Computed values

Ba₂H₆Zn (I4/mmm) | PBEsol (remark: without LO-TO splitting) | highest-frequency Γ mode without LO–TO splitting 1375 cm^-1
HfSe₂ (Fm3̄m) | r²SCAN | volume per atom 23 Å³/atom
AlAs₂In₂Sb (Imm2), -3% uniaxial strain parallel to [001] | PBEsol | lattice parameter along the a axis 4.352 Å | lattice parameter b 4.380 Å | lattice constant c 17.74 Å | mass per unit volume 5.188 g/cc | average distance from each atom to its closest neighbor 2.594 Å | shortest center-to-vertex distance in the Sb coordination polyhedron 2.643 Å
ScMoGa2 (Pmm2) | PET-OMAD-S (machine-learned potential) | formation energy per atom -0.2 eV/atom
Ca₂O₉SrTi₃ (Amm2) | PBEsol | calculated direct band gap 2.295 eV
BInP₂ (P3m1), +3% uniaxial strain parallel to [0001] | LDA | DOS near E_F (about ±0.2 eV) 0.164 states/eV per atom | Fermi-surface average of v_F 3.899 10⁵ m/s
HfO₆SnSrZr (R3m) | HSE06@PBE | calculated direct band gap 4.830 eV
Cd₂Se₃Zn (P3m1) | PBEsol | m_e* 0.06 m₀
AlGaP₃Tl (Imm2) | PET-MAD-S 1.6 (machine-learned potential) | lowest zone-center optical phonon frequency (negative if imaginary) 58.09 cm^-1
Ge2BiSbTe5 (Cm), -2.25% biaxial strain in the (001) plane, other dimensions held | vdW-DF-cx | calculated direct band gap 0.253 eV
Al₃As₄In (Pm) | r²SCAN | mass per unit volume 4.260 g/cc | average distance from each atom to its closest neighbor 2.473 Å | lattice parameter along the a axis 6.709 Å | lattice parameter b 4.074 Å | lattice constant c 7.065 Å | angle β between the conventional lattice vectors a and c 90.05 °
NNaO₂ (Imm2), +1.6% uniaxial strain parallel to [001] | MACE-MPA-0+D3(BJ) (machine-learned potential) | volume per atom 13 Å³/atom [experiment: unstrained NNaO2 (Imm2): volume = 13.92 Å³/atom (diffraction)]
CoNi₃Pt₂Si₆ (P4mm) | r²SCAN | DOS near E_F (about ±0.4 eV) 0.250 states/eV per atom
Hf9Mn4As (P63/mmc) | PBE | max. atomic spin moment m_s 1.200 μ_B
Se₂Ti, two-dimensional (2D) nanosheet | r²SCAN | DOS near E_F (about ±0.2 eV) 0.169 states/eV per atom | average in-plane Young's modulus of the sheet 66.71 N/m
Al₁₀MoW (P312), biaxial ε_∥ = -1%, (0001) plane | PET-OMAD-S (machine-learned potential) | volume per atom 15 Å³/atom
BaSrZr2O6 (Cmmm) | HSE06@PBE | calculated E_gap 5.0 eV
Se₄TiZr (P4̄m2) | PBE (remark: doubtful: the gap is so narrow that the bands may be crossed or inverted) | calculated direct band gap 0.113 eV
Al₂BN₆Sc₃ (P3m1) | PET-MAD-S 1.6 (machine-learned potential) | volume per atom 12 Å³/atom
PbSi5Ge6 (P3m1), +2% uniaxial strain along [0001], other dimensions held | SevenNet-l3i5 (machine-learned potential) | strain energy per atom 2.894 meV/atom | tension-positive uniaxial stress 1.935 GPa
BiCl₁₂Cs₄Ta (P3̄m1) | PET-MAD-S 1.6+D3(BJ) (machine-learned potential) | volume per atom 32 Å³/atom
GeHfRh (P6̄2m), biaxial ε_∥ = -2%, (0001) plane | PET-OMat-S (machine-learned potential) | volume per atom 16 Å³/atom
Fe6CoPt (P4/mmm) | MACE-MPA-0 (machine-learned potential) | volume per atom 12 Å³/atom
ReS₄Zn (P2/m), at 9 GPa | PBEsol | lattice parameter along the a axis 4.599 Å | lattice parameter b 3.580 Å | lattice constant c 5.649 Å | mass per unit volume 6.783 g/cc | average distance from each atom to its closest neighbor 2.231 Å | shortest center-to-vertex distance in the Re coordination polyhedron 2.295 Å